Calculations on WMo2S2Se4 (No. 8) ([010] axis strained uniaxially by +2.4%) with LDA yield a calculated direct gap Eg,dir of 1.210 eV.
Calculations on Ni2In3 (P-3m1) with PBEsol yield a mean atomic volume of 17.3 Å³/atom. As measured, it has a volume of 17.65 Å³/atom (diffraction).
With r2SCAN, we obtain for La2STeH2 (No. 164) a frequency of the highest optical mode at Γ in the computed cell of 1012 1/cm.
With evGW0@PBEsol, we obtain for YOBr (No. 129) (cell parameters taken from LaOBr) a calculated energy gap of 5.74 eV.